Computed values

formula & symmetry & system & measured & method & remark & result \\
\hline
cubic barium lanthanum iron oxide Ba2LaFeO6 & Fm-3m, No. 225 & V_{Ba}^{0} defect, 30-atom cell & - & DD-RSH-CAM & not the ground state; doubtful & calculated widest gap near the Fermi level 1.021 eV \\
orthorhombic Ga4NP2As & Pmm2, No. 25 & P_{N}^{0} defect, 32-atom cell & - & HSE06 hybrid DFT & - & calculated widest gap near the Fermi level 1.054 eV; calculated gap between filled and empty levels 1.054 eV \\
tetragonal platinum(II) sulfide & P4_2/m, No. 84 & B_{Pt} defect (site 1 of 3), 1 in 16 & undoped PtS (P42/mmc): optical gap = 0.8 eV (298 K) & HSE06 hybrid DFT & - & calculated widest gap near the Fermi level 0.510 eV; calculated gap between filled and empty levels 0.398 eV; net spin moment of the cell 1 μB; largest spin moment on one atom 0.411 μB \\
trigonal cesium potassium cadmium phosphide CsKCd2P2 & P-3m1, No. 164 & - & - & r2SCAN0 & - & calculated widest gap near the Fermi level 1.833 eV; calculated gap between filled and empty levels 1.833 eV \\
rhombohedral TaBiBa2O6 & - & W_{Ba} defect, 1 in 6 & TaBiBa2O6 (R-3): band gap = 3.2 eV (film, 40 nm, optical absorption) & r2SCAN+D3(BJ) & doubtful & calculated widest gap near the Fermi level 1.058 eV \\
tetragonal Al2Ga2AsSb3 & P-4m2, No. 115 & In_{Ga} defect, 1 in 8 & - & DD-r2SCANH & - & calculated widest gap near the Fermi level 1.111 eV; calculated gap between filled and empty levels 1.111 eV \\
wolframite-type scandium niobate & - & - & optical gap = 4.8 eV (from a fit with excitons, not a Tauc plot, at room temperature, by diffuse reflectance, on a powder) & DFT (PBEsol) & - & calculated widest gap near the Fermi level 3.543 eV; calculated gap between filled and empty levels 3.543 eV \\
hafnium zirconium titanium selenide Hf2ZrTiSe8 & - & S_{Se} defect (site 2 of 4) in a sheet, 1 in 16 & - & HSE12 & - & calculated widest gap near the Fermi level 1.288 eV; calculated gap between filled and empty levels 1.288 eV \\
monoclinic Al3Ga2P3Sb2 & Cm, No. 8 & - & - & HSE06 hybrid DFT & - & calculated widest gap near the Fermi level 1.278 eV; calculated gap between filled and empty levels 1.278 eV \\
Ba3Cr2S6 & R-3c & neutral Ba vacancy, 44-atom cell & - & DD-RSH-CAM & not the ground state & calculated widest gap near the Fermi level 1.886 eV; net spin moment of the cell 22 μB; largest spin moment on one atom 3.237 μB \\
tetragonal calcium bismuth oxide Ca4Bi2O & I4/mmm, No. 139 & Ge_{Bi} defect, 1 in 10 & - & HSE06 hybrid DFT & - & calculated widest gap near the Fermi level 1.320 eV; calculated gap between filled and empty levels 0.000 eV \\
chalcopyrite zinc tin phosphide & - & - & band gap = 1.6 eV (chalcopyrite, direct, approximate value) & HSE12 & - & calculated widest gap near the Fermi level 1.999 eV; calculated gap between filled and empty levels 1.999 eV \\
hexagonal LaHCl2 & P6_3/mmc, No. 194 & V_{La}^{0} defect, 32-atom cell & - & DFT-LDA & doubtful & calculated widest gap near the Fermi level 1.715 eV \\
orthorhombic strontium zinc oxide Sr2ZnO3 & Pnma, No. 62 & Cd_{Zn} defect, 1 in 8 & - & HSE06 hybrid DFT & - & calculated widest gap near the Fermi level 4.144 eV; calculated gap between filled and empty levels 4.144 eV \\
orthorhombic InZnNO & Pca2_1, No. 29 & V_{In}^{0} defect, 32-atom cell & - & DD-RSH-CAM & - & calculated widest gap near the Fermi level 1.988 eV; calculated gap between filled and empty levels 1.988 eV; net spin moment of the cell 3 μB; largest spin moment on one atom 0.750 μB \\
monoclinic Hg2Cd2S3Te & Pm, No. 6 & Te_{S}^{0} defect (site 2 of 3), 32-atom cell & - & HSE06 hybrid DFT & - & calculated widest gap near the Fermi level 0.552 eV; calculated gap between filled and empty levels 0.552 eV \\
monoclinic cobalt metagermanate & - & Ge_{Co}^{0} defect (site 2 of 2), 40-atom cell & - & CAM-B3LYP & - & calculated widest gap near the Fermi level 5.724 eV; calculated gap between filled and empty levels 5.724 eV; net spin moment of the cell 21 μB; largest spin moment on one atom 2.701 μB \\
monoclinic magnesium mercury zinc sulfide Mg2HgZn3S6 & Cm, No. 8 & - & - & DFT-LDA & - & calculated widest gap near the Fermi level 1.500 eV; calculated gap between filled and empty levels 1.500 eV \\
orthorhombic bismuth dioxide & Pnna, No. 52 & Sn_{Bi} defect (site 1 of 2), 1 in 16 & undoped BiO2 (monoclinic, C2/c): optical gap = 2.0 eV (powder, UV-Vis diffuse reflectance) & vdW-DF-cx & - & calculated widest gap near the Fermi level 0.966 eV; calculated gap between filled and empty levels 0.000 eV \\
trigonal Zn5MgS3Te3 & P3m1, No. 156 & V_{Te}^{0} defect (site 3 of 3), 36-atom cell & - & HSE06 hybrid DFT & - & calculated widest gap near the Fermi level 1.094 eV; calculated gap between filled and empty levels 1.094 eV \\
monoclinic magnesium cadmium zinc oxide MgCd2Zn3O6 & Pm, No. 6 & H_{i}^{0} defect, 24-atom cell & - & HSE06 hybrid DFT & - & calculated widest gap near the Fermi level 1.391 eV; calculated gap between filled and empty levels 0.000 eV \\
monoclinic AlBAs2 & Cm, No. 8 & Hg_{B} defect (site 3 of 3), 1 in 8 & - & mBJ & - & calculated widest gap near the Fermi level 0.647 eV; calculated gap between filled and empty levels 0.000 eV \\
hexagonal Bi2Si3O9 & P6_3/m, No. 176 & Gd_{Bi} defect, 1 in 4 & - & SCAN0 & - & calculated widest gap near the Fermi level 5.965 eV; calculated gap between filled and empty levels 5.965 eV; net spin moment of the cell 7 μB; largest spin moment on one atom 6.861 μB \\
BaHgSe2 & Pmc21 & Cd substituting for Hg (3-fold site), 12.5% Cd & undoped BaHgSe2 (Pmc21): band gap = 1.56 eV (optical diffuse reflectance spectroscopy) & DD-PBE0 & - & calculated widest gap near the Fermi level 1.739 eV; calculated gap between filled and empty levels 1.739 eV \\
monoclinic lithium aluminum gallium oxide Li3AlGa2O6 & C2/m, No. 12 & - & - & HSE12s & - & calculated widest gap near the Fermi level 6.861 eV; calculated gap between filled and empty levels 6.861 eV \\
monoclinic rubidium hydrosulfide & P2_1/m, No. 11 & H_{i}^{0} defect, 36-atom cell & - & HSE06 hybrid DFT & - & calculated widest gap near the Fermi level 4.214 eV; calculated gap between filled and empty levels 0.000 eV \\
triclinic Hg3Cd3S5Se & P1, No. 1 & Ga_{Hg} defect (site 1 of 3), 1 in 9 & - & HSE06 hybrid DFT & - & calculated widest gap near the Fermi level 1.005 eV; calculated gap between filled and empty levels 0.000 eV \\
orthorhombic cadmium mercury selenide Cd3HgSe4 & Pmc2_1, No. 26 & - & - & HSE06 hybrid DFT & - & calculated widest gap near the Fermi level 1.079 eV; calculated gap between filled and empty levels 1.079 eV \\
triclinic Zn5Cd5S8Te2 & P1, No. 1 & Tl_{Cd} defect (site 5 of 5), 1 in 10 & - & DFT (PBEsol) & doubtful: it relaxed to a cell whose proportions differ from the given one's by over 8% & calculated widest gap near the Fermi level 0.255 eV; calculated gap between filled and empty levels 0.000 eV \\
trigonal KGeO6I & P312, No. 149 & I_{i}^{0} defect, 54-atom cell & - & DFT (PBEsol) & doubtful: the moment doesn't fit the electron count, so bands are partly filled on this k-mesh & calculated widest gap near the Fermi level 1.329 eV; calculated gap between filled and empty levels 0.000 eV \\
hexagonal thallium(I) phosphate & P6_3, No. 173 & - & - & HSE06 hybrid DFT & - & calculated widest gap near the Fermi level 3.571 eV; calculated gap between filled and empty levels 3.571 eV \\
SiC & P3m1 & Na substituting for Si (site 3 of 5), 1 in 35 & undoped SiC (4H, P63mc): band gap = 3.26 eV (indirect) & HSE06 hybrid DFT & - & calculated widest gap near the Fermi level 1.174 eV; calculated gap between filled and empty levels 1.174 eV; net spin moment of the cell 3 μB; largest spin moment on one atom 0.398 μB \\